Compound	Symmetry	experiment	Theory	Bulk modulus B [GPa]
hcp Er	-	bulk modulus = 41.1 GPa (298 K, isothermal)	RPBE	41
α-CsCl	-	bulk modulus = 18 GPa (cubic, polycrystal, 293 K)	AM05	14
L10 NbIr	-	bulk modulus = 301 GPa (CuAu type)	DFT-PBEsol	284
BeAlSiO4(OH)	No. 14	bulk modulus = 159 GPa (euclase, single crystal, isothermal, pressure derivative assumed 4, static compression)	PBEsol, Reuss's bound at 300 K, on the crystal relaxed again in that	142
CuSiO3·H2O	R-3	-	vdW-DF2	85
rock-salt BaS	No. 225	bulk modulus = 55.1 GPa (diamond-anvil powder XRD)	BLYP	38
rock-salt YbSe	No. 225	bulk modulus = 61 GPa	MS2	58
monoclinic As2Te3	-	bulk modulus = 24 GPa (powder, high-pressure X-ray diffraction)	revTPSS	24
orthorhombic Fe7C3	No. 62	Fe7C3 (phase not stated): bulk modulus = 186 GPa (300 K, ferromagnetic, powder X-ray diffraction)	PBEsol, Reuss's bound at 300 K, on the crystal relaxed again in that	254
LaPdBi	F-43m	-	PBE0	77
rhombohedral Bi	-	bulk modulus = 32.6 GPa	vdW-DF2	21
LiYF4	No. 88	bulk modulus = 80 GPa (equation-of-state fit to experimental data)	vdW-DF2	79
Ti2SnC MAX phase	-	bulk modulus = 152 GPa (MAX phase)	revPBE+D3	156
B2 CoAl	-	bulk modulus = 162 GPa (CsCl type)	vdW-DF-cx	191
triclinic CuWO4	P-1	bulk modulus = 139 GPa	vdW-DF3-opt2, Reuss's bound, as under hydrostatic pressure	82
filled skutterudite LaRu4P12	-	bulk modulus = 172 GPa (filled skutterudite)	B3LYP	157
calcite-type ZnCO3	-	bulk modulus = 124 GPa	PBE0, Reuss's bound, as under hydrostatic pressure	123
chalcopyrite CuAlS2	-	bulk modulus = 94 GPa (chalcopyrite)	AM05	88
AlB2-type TiB2	-	bulk modulus = 252 GPa (hexagonal, from single-crystal elastic constants)	AM05	268
cubic BaSnO3	Pm-3m	bulk modulus = 145.87 GPa (cubic, ceramic, 298 K, about 95% dense, derived from measured E and G)	DFT-PBEsol	151
zinc-blende HgSe	No. 216	bulk modulus = 51.7 GPa (zincblende)	r2SCANh	52
hcp Zn	-	bulk modulus = 70 GPa (polycrystal, 293 K)	SCAN	79
Nb2AlC MAX phase	P63/mmc	bulk modulus = 208 GPa (powder, synchrotron X-ray diffraction in diamond-anvil cell)	B3LYP	163
rock-salt LaTe	Fm-3m	bulk modulus = 60.6 GPa	DFT-PBE	55
chalcopyrite CuGaTe2	No. 122	bulk modulus = 51.5 GPa (from speeds of sound)	rVV10	47
hcp Ho	-	bulk modulus = 40.2 GPa (hcp, 300 K)	revPBE	41
Cd2SiO4	Fddd	bulk modulus = 119.5 GPa (by diffraction, on a single crystal)	PBE0, Reuss's bound, as under hydrostatic pressure	116
Ti3GeC2	No. 194	bulk modulus = 169 GPa (sound velocities)	rev-vdW-DF2	183
cubic RbBH4	No. 216	RbBH4 (Fm-3m): bulk modulus = 14.5 GPa	PET-MAD, Reuss's bound at 300 K, on a structure that the potential relaxed and DFT didn't	9
trigonal Mg3Bi2	-	bulk modulus = 37 GPa (trigonal CaAl2Si2-type, 300 K, equation of state fit to powder XRD)	DFT (LDA)	43
gamma-CuBr	-	bulk modulus = 38.7 GPa	AM05	50
rock-salt CsF	No. 225	bulk modulus = 25 GPa	revTPSS	21